First-principles data

GaIn₄ScN₆ (Cm, No. 8), C_N center (site 5 of 6), on 1 of 18 sublattice sites | r2SCAN | total spin magnetic moment of the cell 1 μB | largest single-site spin moment (m_max) 0.545 μB
AlGaZn₂Ca(100) surface (Imm2, No. 44), film 6.1 angstroms in thickness | r2SCAN | electronic density of states near the Fermi level (within about 0.2 eV) 0.524 states/eV per atom
ZrCaO₃(010) surface (Cmcm, No. 63), film 10.3 angstroms in thickness | SevenNet-l3i5 (machine-learned potential) | γ_surf 1.4 J m-2
ZnRu₄Hf₅ (P4/mmm, No. 123) | PBEsol | lowest zone-centre optic mode frequency (negative when imaginary) 49.36 cm⁻¹
Ca₃SbBr₃ (Pm3̄m, No. 221), neutral Br_Sb center, 28-site supercell | LDA | total spin magnetic moment of the cell 0.000 μB | largest single-site spin moment (m_max) 0.000 μB
Al₅AuIrLa (Imm2, No. 44), neutral Vac_Au center, 32-site supercell | PBEsol | electronic density of states near the Fermi level (within about 0.4 eV) 0.377 states/eV per atom
wurtzite CdO | PBEsol | average volume per atom 16 Å^3/atom; vs expt.: CdO (Fm-3m): volume = 12.94 Å³/atom (diffraction)
AgNCO (R-3), In substituting for Ag, 8.33% In | HSE06 | calculated largest eigenvalue gap in the neighborhood of the Fermi level 3.786 eV | calculated HOMO-LUMO energy gap ΔE_HL 3.786 eV
W₂Ca₃N₆(101) surface (I4/mmm, No. 139), film 7.6 angstroms in thickness | r2SCAN+SOC (remark: doubtful: it includes the strain energy of another functional's geometry) | γ_surf 1.0 J m-2
Li4CaSb2 (R-3m), Cd substituting for Li (11-fold site), 1 in 28 | r2SCAN | unit-cell parameter a 4.661 Å | c-axis lattice parameter 24.45 Å | ⟨d_NN⟩ (dopant site, 11-fold coordination) 3.060 Å | ΔV_atom/V_atom 0.179 %
TiFeCuAl (F-43m), (110) surface, 4.1 Å film | HSE06 | WF 4.1 eV
RhCoZnSn (F-43m) | r2SCAN (remark: doubtful: it includes the strain energy of another functional's geometry) | formation energy from the elements -0.2 eV per atom
AlCuTi(112̄0) surface (P6̄m2, No. 187), film 8.4 angstroms in thickness | r2SCAN | electronic density of states near the Fermi level (within about 0.2 eV) 0.939 states/eV per atom
InLa₅Te₄ (I4/m, No. 87), P_Te center, on 1 of 16 sublattice sites | r2SCAN | unit-cell parameter a 10.29 Å | c-axis lattice parameter 6.492 Å | ⟨d_NN⟩ (dopant site, 6-fold coordination) 3.050 Å | ΔV_atom/V_atom -1.050 %
Ga₂In₂P₃Sb (Pm, No. 6), Se_Sb center, on 1 of 4 sublattice sites | TM (remark: doubtful: it includes the strain energy of another functional's geometry) | ΔE_sub -1.2 eV
fluorite-type CoSi₂, Cd_Si center, 25% Cd doping | r2SCAN | electronic density of states near the Fermi level (within about 0.4 eV) 0.567 states/eV per atom